Calculated properties

| compound | space group | case | method | remark | result | experimental value |
|---|---|---|---|---|---|---|
| intermetallic TaPd$_7$ | Fm$\bar{3}$m, No. 225 | - | DFT-PBEsol | - | ΔH$_f$ -0.3 eV atom⁻¹ | - |
| Hf$_3$MoC$_3$N | Amm2, No. 38 | - | AM05 | - | DOS within ~0.2 eV of E$_F$ 0.339 states/eV per atom | - |
| CuNb2Sb3 | P-4m2 | - | DFT-HSE06 | - | bulk elastic modulus 134 GPa | - |
| calcium manganese fluoride (CaMnF$_6$) | P312, No. 149 | - | DFT-HSE06 | - | largest atomic spin magnetic moment 2.877 Bohr magnetons | - |
| B2 CoGa | - | - | DFT (LDA) | - | volume per atom 11 Å³ per atom | volume = 11.98 Å³/atom (diffraction) |
| NbVSe4 | Pm | - | rVV10 | without LO-TO splitting | maximum zone-center phonon frequency (no LO-TO splitting) 292 cm-1 | - |
| intermetallic La$_2$GaAl$_2$Pb | P$\bar{6}$m2, No. 187 | same cell size and shape as La$_2$GaAl$_2$Ge | optB88-vdW | - | DOS within ~0.2 eV of E$_F$ 0.422 states/eV per atom | - |
| intermetallic Au$_4$AgCuAl$_2$ | R$\bar{3}$m, No. 166 | - | MACE-MPA-0 (machine-learned potential) | - | volume per atom 16 Å³ per atom | - |